First-principles data

## TiFeBiSrO6 [R3]
HSE results
remark: not the ground state
computed band gap: 3.48 eV

## Ga7P2As3Sb2 [Cm]
HSE results
computed band gap: 0.93 eV

## ZrNbPt2Pd4 [P4/mmm]
WC results
computed band gap: 0.00 eV

## Ir7CoRu4 [C2], ε_[010] = -1.2%, uniaxial
OFR2 results
computed band gap: 0.00 eV

## SnNa2SeTe [P21/m]
HSE results
computed band gap: 1.28 eV

## Zr2SOH2Br2 [Pm], +1.2% shear strain between [100] and [010]
HSE06+D3 results
computed band gap: 3.32 eV

## TaZrTiSe6 [P3m1], +3% (0001) biaxial strain, out-of-plane dimension fixed
HSE results
computed band gap: 0.00 eV

## AgRh3Ir2 [P3m1], ε_[0001] = -0.75%, uniaxial
SCAN+rVV10 results
computed band gap: 0.00 eV

## HfPd2NiGe2 [P-4m2], on the lattice of TiPd2NiGe2
SCAN results
computed band gap: 0.00 eV

## NbMo8 [I4/mmm]
HSE results
computed band gap: 0.00 eV

## SeTe [C2/m], -2% biaxial strain in the (001) plane
HSE06+D3(BJ) results
computed band gap: 0.00 eV
observed: unstrained Se0.5Te0.5 (alloy, P3121): optical gap = 0.75 eV (approximate, nominal composition, optical absorption)

## InAuGeSe2S2 [C2], ε_[100] = -1.6%, uniaxial
BLYP results
computed band gap: 0.76 eV

## BaCs2Ge2Te4 [C2/m]
HSE results
computed band gap: 1.00 eV

## B6NP4As [P3m1], at 5 GPa
HSE results
computed band gap: 1.14 eV

## Rh4CoSi2 [R-3m], spins 120° spiral
GGA-PBEsol results
computed band gap: 0.00 eV

## PdPtSi2 [Pmc21]
HISS results
computed band gap: 0.00 eV

## ZnIr2Zr2 [P4/mbm]
AM05 results
computed band gap: 0.00 eV

## LuBiC3N6 [R3]
HSE results
computed band gap: 3.91 eV

## Ta4Au [Fmmm], +1.6% biaxial strain in the (001) plane, other dimensions held
GGA-PBEsol results
computed band gap: 0.00 eV

## TiSeS [P-4m2]
HSE06+D3(BJ) results
computed band gap: 1.28 eV

## 1T-TiSe2 [P-3m1]
r²SCAN+D3(BJ) results
computed band gap: 0.00 eV
observed: band gap = 0.07 eV

## CuPtF4 [Immm], under uniaxial strain of +3% in the [100] direction, other dimensions fixed
r²SCAN results
computed band gap: 0.00 eV

## Cr2B [Fddd], +1.2% biaxial strain parallel to (001)
r²SCAN+rVV10 results
computed band gap: 0.00 eV
observed: unstrained Cr2B (Fddd): band gap = 0 eV (a metal, no gap)

## C8H8ClNO6 [P-1], at 4 GPa
HSEsol results
computed band gap: 3.23 eV